Crystal, Space group, System, experiment, Theory, Remark, Calculated band gap E_g [eV]
VWN2, "Pmm2, No. 25", (001) plane strained biaxially by +2.4%, -, WC, -, 0.00
Pb3HfZr2Se9, "P3m1, No. 156", pressure: 1 GPa, -, r²SCAN, -, 0.39
TiPt3Si4, "Pm, No. 6", "(001) plane strained biaxially by -2.25%, remaining dimensions unchanged", -, WC, -, 0.00
Ru7Ni3, "Amm2, No. 38", -, -, r²SCAN, -, 0.00
Zr2TiGeO8, "Cm, No. 8", pressure: 15 GPa, -, B3LYP, -, 5.35
HfWTi2O8, "Cm, No. 8", "ε = +4.5% along [010], all other strain components zero", -, LDA, -, 0.00
stannite-type copper cadmium tin selenide, -, (001) plane strained biaxially by -1.6%, "unstrained Cu2CdSnSe4 (tetragonal, I-42m): band gap = 0.96 eV", HSE06, -, 0.60
Cd2ZnTe3, "P3m1, No. 156", "(0001) plane strained biaxially by -3.6%, remaining dimensions unchanged", -, HSE06@PBE, -, 1.42
ordered W0.5Mo0.5S2, "P-6m2, No. 187", "ε = +1.5% along [0001], all other strain components zero", "unstrained W0.5Mo0.5S2 (alloy, P63/mmc): band gap = 1.4 eV (photoluminescence at ambient conditions)", GW (G₀W₀@LDA), -, 1.43
Ti3SnO8, "Immm, No. 71", -, -, HSE06, -, 3.31
B2 AgSc, Pm-3m, -, -, PBE, -, 0.00
ordered CdS0.5Se0.5, "P4/mmm, No. 123", uniaxially strained by +0.8% along [001], -, r²SCAN+D4, doubtful: so small a gap may close between the k-points, 0.06